With PBEsol+SOC, we obtain for UPd2Si2 (I4/mmm) a net moment of 0.0 μB per atom. With mBEEF, we obtain for InGaAlN3 (P-4m2, tetragonal) (Pmm2 order with 40% unlike pairs) (remark: doubtful: it includes the strain energy of another functional's geometry) an energy relative to the Pmm2 order with 60% unlike pairs of 4.324 meV/atom. With r²SCAN+rVV10, we obtain for ThFe2Si2 (I4/mmm, tetragonal) (-2.4% uniaxial strain along [100]) a density of states within about 0.2 eV of the Fermi level of 0.609 states/eV per atom. Calculations on La2Sc4As2S (Cm) (-2.4% biaxial strain in the (001) plane, other dimensions held) with DFT-r2SCAN yield an energy relative to the unstrained cell of 12.71 meV/atom and a mean in-plane stress, positive in tension of -3.688 GPa. With DFT-PBEsol, we obtain for BaAu2BiSb (P21/m) an energy of formation of -0.6 eV per atom. With DFT-r2SCAN, we obtain for MnWC2 (P6_3/mmc, hexagonal) (remark: doubtful: a missing or small moment may come from starting with too little spin, or none) a bulk modulus of 370 GPa. Calculations on UAuCu4 (F-43m) (+2.4% uniaxial strain along [001]) with DFT-PBEsol (remark: not the ground state) yield a density of states within about 0.2 eV of the Fermi level of 1.806 states/eV per atom, a spin polarisation near the Fermi level of 79.89 %, an energy relative to the unstrained cell of 2.927 meV/atom and a uniaxial stress, positive in tension of 2.864 GPa. With EAM (force field), we obtain for FeCoPdNi (P2/m, monoclinic) (+1% biaxial strain in the (001) plane) an energy relative to the unstrained cell of 2.189 meV/atom and a mean in-plane stress, positive in tension of 2.775 GPa. With vdW-DF2, we obtain for ZrCdAl2 (P4/mmm) (on the lattice of ZrGaAl2) a density of states within about 0.2 eV of the Fermi level of 0.265 states/eV per atom, a mean Fermi velocity of 7.757 10⁵ m/s, a shear modulus (Hill average) of 66.19 GPa, a Young's modulus (Hill average) of 166.3 GPa, an elastic constant C11 of 202.5 GPa and an elastic constant C12 of 100.4 GPa. In the lab, unstrained PbS (Fm-3m) shows a volume of 25.91 Å³/atom (150 K, diffraction). Calculations on PbS (Amm2) (+0.5% biaxial strain in the (001) plane) with PET-OMAD-S (machine-learned potential) (remark: doubtful: it relaxed to a cell whose proportions differ from the given one's by over 8%) yield a volume of 29 Å³ per atom. Experimentally, Al2Te3 (phase not stated) has a density of 4.5 g/cm³ (300 K). Calculations on aluminum telluride (Al2Te3) (R-3c, rhombohedral) with DFT-r2SCAN yield a density of 5.370 g/cm³, a mean distance to the nearest neighbour of 2.766 Å, a lattice constant a of 7.015 Å, a lattice constant c of 19.02 Å and a mean distance from the Al site to its 6 nearest neighbours of 2.805 Å. With DFT-HSE06, we obtain for zirconium monogermanide (ZrGe) (P6_3/mmc, hexagonal) a density of states within about 0.2 eV of the Fermi level of 0.261 states/eV per atom and a mean Fermi velocity of 6.064 10⁵ m/s. Experimentally, WS2 (P-6m2) has an optical gap of 2.02 eV (film, 1 layer, photoluminescence band centre). Calculations on tungsten disulfide (WS2) (P-6m2, hexagonal) (at 0.5 GPa) with HSE06+D3 yield a calculated band gap of 1.7 eV. Calculations on indium bismuthide (InBi) (P-6m2, hexagonal) (+2% uniaxial strain along [0001], other dimensions held) with rev-vdW-DF2 yield a mean Fermi velocity of 9.117 10⁵ m/s. Calculations on W3VS6Se2 (P3m1, trigonal) (at 4 GPa) with rVV10 yield a volume of 18 Å³ per atom. With DFT-HSE06, we obtain for CaCuFeGe2 (I-4m2, tetragonal) (remark: not the ground state) a density of states within about 0.2 eV of the Fermi level of 0.198 states/eV per atom, a spin polarisation near the Fermi level of 30.86 % and a largest spin moment on one atom of 3.024 μB. Calculations on TiCo2As2 (P-3m1, trigonal) (+1% uniaxial strain along [1-100]) with mBEEF yield a density of states within about 0.2 eV of the Fermi level of 0.680 states/eV per atom. With MACE-MPA-0 (machine-learned potential), we obtain for Ca2Ag2MnNi7 (Pm, monoclinic) a shear modulus (Hill average) of 50.06 GPa, a Young's modulus (Hill average) of 128.1 GPa, a Poisson's ratio (Hill average) of 0.279, a longitudinal speed of sound in a polycrystal of 4.773 km/s, a transverse speed of sound in a polycrystal of 2.641 km/s and an elastic Debye temperature of 357.7 K. Calculations on Ca2AlNbO6 (C2/m, monoclinic) with DFT-HSE06 yield a calculated band gap of 4.9 eV. With optB88-vdW, we obtain for TiNi3SiGe (P-6m2) a density of states within about 0.2 eV of the Fermi level of 0.707 states/eV per atom. With r²SCAN+rVV10, we obtain for Ca2CrO3I (P4/nmm) a net moment of 0.4 μB per atom. With OFR2, we obtain for Pd5Ag4 (I4/mmm, tetragonal) a density of states within about 0.2 eV of the Fermi level of 0.537 states/eV per atom. As measured, Fe3O4 (Fd-3m) has a volume of 10.57 Å³/atom (diffraction). Calculations on iron(II,III) oxide (Fe3O4) (Cmcm, orthorhombic) with DFT-PBEsol (remark: not the ground state; doubtful) yield a volume of 9 Å³ per atom. Calculations on Sn2SeSO10 (C2, monoclinic) (at 4.5 GPa) with DFT-HSE06 yield a longest distance from O to its first shell of neighbours of 1.912 Å and a change in volume of -6.478 %.